DFT results

BrCdClO2Sn2 (space group Cm, no. 8) / r2SCAN+rVV10 / n(Cd 4d) per atom summed over filled states 10 / VBM-referenced center of mass of the occupied Cd 4d partial DOS -7.82 eV / n(Sn 5s) per atom summed over filled states 1.7 / VBM-referenced center of mass of the occupied Sn 5s partial DOS -4.26 eV / n(Sn 5p) per atom summed over filled states 1.2 / VBM-referenced center of mass of the occupied Sn 5p partial DOS -2.94 eV
BaO9V4 (space group P2/c, no. 13) / r2SCAN+U / average volume of barium atoms by Bader partitioning 24.0 Å³ / average volume of vanadium atoms by Bader partitioning 7.0 Å³ / average volume of oxygen atoms by Bader partitioning 12.9 Å³
Ba2CaIr3O12 (space group C2/m) / r2SCAN / Ir-projected spin moment magnitude from a calculation with spin-orbit coupling 0.52 μ_B / total spin magnetic moment with spin-orbit coupling 4.70 μB per formula unit
Ba3MoO6 (space group R-3, no. 148) / r2SCAN shifted to the HSE06 gap / no(589 nm) 2.14 / real part of the refractive index for E ∥ c at 589 nm 2.11
Bi6GaO12 (space group R-3) / r2SCAN / total magnetic moment per atom 0.09 μ_B/atom
AgF10Sr4 (space group R-3m, no. 166) / r2SCAN / onset of opposite-spin states below the top of the valence band 0.38 eV / absolute difference between majority- and minority-spin CBM energies 4.55 eV
C15H14O2S (space group P-1, no. 2) / r2SCAN with spin–orbit coupling / valence-band spin splitting 0.00 meV / k-linear spin-splitting coefficient of the valence band 0.00 eV Å / CB spin splitting 0.00 meV / spin-splitting coefficient α for conduction electrons 0.00 eV Å
Au2Ca6NS (space group P21/c, no. 14) / r2SCAN+rVV10 / Vzz at the N nucleus -0.42 ×10²¹ V/m² / η of the EFG at N 0.84 / magnitude of the N quadrupole coupling constant 0.206 MHz / highest NQR transition frequency for N 0.197 MHz / Vzz at the S nucleus -0.46 ×10²¹ V/m² / η of the EFG at S 0.71
C4H12I4PtS2 (space group P21/c, no. 14) / r2SCAN+rVV10 / average volume of platinum atoms by Bader partitioning 18.1 Å³ / average volume of carbon atoms by Bader partitioning 10.4 Å³ / average volume of hydrogen atoms by Bader partitioning 6.1 Å³ / average volume of sulfur atoms by Bader partitioning 18.6 Å³ / average volume of iodine atoms by Bader partitioning 44.0 Å³
Ca3Pt4Zn7 (space group C2/m, no. 12) / r2SCAN / imaginary dielectric function ε2 (interband only) at 0.5 eV 105 / imaginary dielectric function ε2 (interband only) at 0.75 eV 57 / imaginary dielectric function ε2 (interband only) at 1 eV 48 / imaginary dielectric function ε2 (interband only) at 1.25 eV 39 / imaginary dielectric function ε2 (interband only) at 1.5 eV 29 / imaginary dielectric function ε2 (interband only) at 2 eV 14
Al3Co2Sr (space group Cmcm, no. 63) / r2SCAN / density ρ 4.54 g/cc
K4Y3ScS8 (space group R-3m) / r2SCAN+rVV10 shifted to the HSE06 gap / no(589 nm) 2.33 / real part of the refractive index for E ∥ c at 589 nm 2.19
manganese distannide (space group Fddd, no. 70) / r2SCAN / Mn 3d partial density of states at the Fermi level per eV per Mn atom 0.68 / Sn 5s partial density of states at the Fermi level per eV per Sn atom 0.039 / Sn 5p partial density of states at the Fermi level per eV per Sn atom 0.29
AgNiZn2 (space group P4/mmm, no. 123) / r2SCAN / average volume of nickel atoms by Bader partitioning 12.6 Å³ / average volume of silver atoms by Bader partitioning 17.1 Å³ / average volume of zinc atoms by Bader partitioning 12.3 Å³
Na2MnTiS4 (space group P2/m) / r2SCAN / worst-axis resistivity scaling figure of merit ρ0 × λ 434 ×10⁻¹⁶ Ω m² / transport spin polarization 100 %
Cs2F5Mn (space group P4/mmm, no. 123) / r2SCAN+U / elastic constant C11 39.0 GPa / elastic constant C12 5.1 GPa / elastic constant C13 16.3 GPa / elastic constant C33 69.9 GPa / elastic constant C44 14.1 GPa / elastic constant C66 5.9 GPa
Sr2MgPd4Sn3 (space group P-4m2) / r2SCAN / electronic density of states at the Fermi level N(EF) 0.52 per eV per atom
Cs3LaBi2S6 (space group C2/m) / r2SCAN+rVV10 shifted to the HSE06 gap / direct absorption edge (α = 1 μm⁻¹) 3.28 eV / calculated energy difference ΔE (absorption onset minus band gap) 0.42 eV / direct absorption edge (α = 10 μm⁻¹) 3.39 eV / 589 nm absorption coefficient due to k-conserving transitions 0.00 per μm / ideal solar cell efficiency η (thickness L = 0.5 μm, direct absorption) 2.5 %
FeCoGa2 (space group P4/mmm) / r2SCAN / worst-axis resistivity scaling figure of merit ρ0 × λ 26.3 ×10⁻¹⁶ Ω m²
Ga3Nb12Zn (space group Pmmm, no. 47) / r2SCAN / E_f -0.18 eV/atom
GeOsSiY (space group P21/m, no. 11) / r2SCAN / Vzz at the Si nucleus -2.85 ×10²¹ V/m² / η of the EFG at Si 0.53
C19H16FN3O (space group P-1, no. 2) / r2SCAN+rVV10 / mh* (4° from b) 38 m₀
CrFe2GaN (space group C2/m, no. 12) / r2SCAN / total magnetic moment per atom 0.00 μ_B/atom
Mn2Pd3Pt2 (space group C2/m, no. 12) / r2SCAN / shortest Mn–Pd distance 2.72 Å / shortest Pt–Pt distance 2.72 Å / shortest Pd–Pt distance 2.75 Å
Ba4Mg5Y (space group P4/mmm, no. 123) / r2SCAN / total magnetic moment per atom 0.02 μ_B/atom
zirconium cobalt (space group Pnma, no. 62) / r2SCAN / normalized volume derivative of the magnetic moment, (V/M)(dM/dV) 5.32 / K 117 GPa; vs experiment: ZrCo (Pm-3m): bulk modulus 140 GPa (polycrystal, 296 K, ultrasonic)
CuLi4O6Os (space group C2, no. 5) / r2SCAN / hull distance 16 meV atom⁻¹ / atomisation energy per atom 4.59 eV/atom / density ρ 5.92 g/cc / energy of formation including the spin-orbit interaction -1.645 eV/atom
langasite-type La3O14SbSi2Zn3, antimony-121 Mössbauer spectra / r2SCAN / Sb IS vs. InSb 8.06 mm/s / eQV_zz(Sb) 0.13 mm/s / Vzz at the Sb nucleus -0.29 ×10²¹ V/m² / η of the EFG at Sb 0.00
Fe2MnPd9 (space group P4/mmm, no. 123) / r2SCAN / Vzz at the Mn nucleus 0.23 ×10²¹ V/m² / η of the EFG at Mn 0.00 / magnitude of the Mn quadrupole coupling constant 1.84 MHz / highest NQR transition frequency for Mn 0.551 MHz / Vzz at the Fe nucleus -0.10 ×10²¹ V/m² / η of the EFG at Fe 0.00
Y2RuSnC (space group P4/mmm) / r2SCAN / Y 4d partial density of states at the Fermi level per eV per Y atom 0.27 / Ru 4d partial density of states at the Fermi level per eV per Ru atom 0.82 / Sn 5s partial density of states at the Fermi level per eV per Sn atom 0.069 / Sn 5p partial density of states at the Fermi level per eV per Sn atom 0.37 / C 2p partial density of states at the Fermi level per eV per C atom 0.25
Y2Ni3CuGe4 (space group P-4m2) / r2SCAN / unscreened Drude plasma frequency ħω_p 5.16 eV / minimum unscreened plasma energy over polarizations 4.46 eV / ħω of the lowest plasmon 16.46 eV / negative of the ratio of the real to the imaginary part of the permittivity at 633 nm 0.31 / total solar absorptance of an opaque surface 42 % / T_vis of a 10 nm film 40 %
Fe3Pt12W (space group P4/mmm, no. 123) / HSE06 / calculated bandgap 0.00 eV